DFT results

orthorhombic CoMoRuW (space group Pmmm, orthorhombic); DFT-PBEsol; calculated Eg: 0.0 eV
L21 AlCo2Fe; DFT-r2SCAN (remark: doubtful); N(E) within ~0.2 eV of EF: 0.275 states/eV per atom; spin polarization around the Fermi energy: 34.36 %
ScTaO4 (space group P-4m2), at 10 GPa; PET-OMat-S (machine-learned potential); cell volume per atom: 10 Å^3/atom
tetragonal ordered In0.75Ga0.25P (space group I-42m, tetragonal), on the lattice of In3GaSe4; DFT (LDA); N(E) within ~0.2 eV of EF: 0.803 states/eV per atom
BaSrZr2O6 (space group Amm2), +0.5% biaxial strain in the (001) plane; DFT-PBEsol; calculated Eg: 3.2 eV
orthorhombic Mo5Ta3 (space group Pmmm, orthorhombic), +3% biaxial strain in the (010) plane, other dimensions held; DFT-r2SCAN; average distance from each atom to its closest neighbor: 2.791 Å; shortest Ta nearest-neighbour distance: 2.790 Å; maximum distance from Ta to its first-shell neighbors: 3.304 Å
SnO (space group Pmn21), -3% biaxial strain in the (010) plane, other dimensions held; rVV10; softest optical mode frequency at q = 0 (negative if unstable): 92.12 cm-1
tetragonal Co3Fe2Ni3 (space group P4mm, tetragonal), -1.5% uniaxial strain along [110]; PET-OMat-S (machine-learned potential); cell volume per atom: 11 Å^3/atom
tetragonal HfO2PbS (space group P4/mmm, tetragonal), at 15 GPa; DFT-PBE; cell volume per atom: 16 Å^3/atom
NiAl (space group Amm2), started as Amm2; DFT-r2SCAN (remark: doubtful: it includes the strain energy of another functional's geometry); enthalpy of formation: -0.5 eV/atom; vs measured: NiAl (cubic, Pm-3m): formation enthalpy -118.4 kJ/mol, or -0.6136 eV/atom (298 K)
cubic PbSi (space group Pm-3m, cubic); SevenNet-l3i5 (machine-learned potential); cell volume per atom: 24 Å^3/atom
WMo3N4 (space group P-6m2), -1.5% uniaxial strain along [0001]; DFT-PBEsol; N(E) within ~0.2 eV of EF: 0.360 states/eV per atom; strain energy: 5.206 meV/atom; uniaxial stress (+ tensile, − compressive): -10.97 GPa
tetragonal Au4CsLaO8 (space group I-4, tetragonal); MACE-MPA-0+D3(BJ) (machine-learned potential); modulus of rigidity (Hill average): 33.27 GPa; aggregate Young's modulus Y (VRH): 89.80 GPa; elastic constant C11: 125.3 GPa; elastic constant C12: 68.25 GPa; elastic constant C13: 80.45 GPa; elastic constant C33: 228.0 GPa
CsCl-type SiRu (space group Pm-3m), -0.8% biaxial strain in the (001) plane; DFT-r2SCAN; N(E) within ~0.2 eV of EF: 0.105 states/eV per atom
2H-SiC (space group P63mc), -2.25% uniaxial strain along [11-20]; GLLB-SC; hole conductivity effective mass (directional harmonic mean): 0.653 m_0; vs measured: unstrained SiC (α, P63mc): hole mass 1 m_e (weighted average)
monoclinic B3Co4 (space group C2/c, monoclinic); DFT (LDA) (remark: doubtful: it includes the strain energy of another functional's geometry); enthalpy of formation: -0.4 eV/atom
K4GeCS6 (space group P-62m); DFT-PBE (remark: without LO-TO splitting); highest Γ-point phonon frequency: 859 cm-1
Fe3CoNi2 (space group C2/m), +2% uniaxial strain along [001], other dimensions held; DFT-PBE; average distance from each atom to its closest neighbor: 2.501 Å; shortest Ni nearest-neighbour distance: 2.496 Å; maximum distance from Ni to its first-shell neighbors: 2.575 Å
stannite-type Cu2Se4SnZn, at 8 GPa; DFT-r2SCAN (remark: without LO-TO splitting); highest Γ-point phonon frequency: 265 cm-1; vs measured: Cu2Se4SnZn (I-4) at ambient pressure: highest zone-centre phonon 236 cm⁻¹ (powder, Raman)
trigonal CGeSn2 (space group P3m1, trigonal); SevenNet-l3i5 (machine-learned potential); cell volume per atom: 23 Å^3/atom
monoclinic HfO8Sn2Ti (space group C2/m, monoclinic); WC (remark: doubtful: it includes the strain energy of another functional's geometry); enthalpy of formation: -2.5 eV/atom
SiO2 (space group Fd-3m), -2.4% uniaxial strain along [111]; Vashishta (force field) (remark: without LO-TO splitting); highest Γ-point phonon frequency: 596 cm-1; vs measured: unstrained SiO2 (P42/mnm): highest zone-centre phonon 966.2 cm⁻¹ (Raman)
orthorhombic C2Hf3N6Nb5 (space group Amm2, orthorhombic), +1% biaxial strain in the (001) plane; DFT-r2SCAN; N(E) within ~0.4 eV of EF: 0.320 states/eV per atom; average in-plane stress (tensile positive): 5.394 GPa
monoclinic ordered Zr0.25Ti0.75O2 (space group Cm, monoclinic), +2.4% biaxial strain in the (100) plane; HSEsol; calculated min. direct gap: 4.442 eV
rocksalt ClLi (space group Fm-3m, cubic), +3% biaxial strain in the (111) plane, other dimensions held; DFT-HSE06; calculated Eg: 7.4 eV; vs measured: unstrained ClLi (Fm-3m): band gap 9.4 eV
tetragonal AlGaSe4Zn (space group I-4, tetragonal), at 0.5 GPa; DFT-PBEsol (remark: without LO-TO splitting); highest Γ-point phonon frequency: 369 cm-1
trigonal AsGaIn2Sb2 (space group P3m1, trigonal); DFT-PBE; modulus of rigidity (Hill average): 23.21 GPa; aggregate Young's modulus Y (VRH): 58.84 GPa; elastic constant C11: 75.99 GPa; elastic constant C12: 27.23 GPa; elastic constant C13: 22.23 GPa; elastic constant C33: 84.90 GPa
cubic Cu4InSn (space group F-43m, cubic), at 8 GPa; DFT-r2SCAN (remark: doubtful); N(E) within ~0.2 eV of EF: 0.231 states/eV per atom
cubic Pt (space group Fm-3m, cubic), -0.5% biaxial strain in the (001) plane; DFT-PBEsol; N(E) within ~0.2 eV of EF: 1.878 states/eV per atom; mean Fermi velocity ⟨vF⟩: 4.077 10⁵ m/s
orthorhombic BaO6PbSrTi (space group Pmm2, orthorhombic), +1.6% biaxial strain in the (001) plane; DFT-r2SCAN (remark: doubtful); hole conductivity effective mass (directional harmonic mean): 1.241 m_0
tetragonal HfO4Si (space group I-4m2, tetragonal); SevenNet-0 (machine-learned potential); softest optical mode frequency at q = 0 (negative if unstable): -130.8 cm-1
tetragonal AgIn2Sn2 (space group I4mm, tetragonal), -1.5% biaxial strain in the (001) plane; SevenNet-0 (machine-learned potential); strain energy: 0.655 meV/atom; average in-plane stress (tensile positive): -0.289 GPa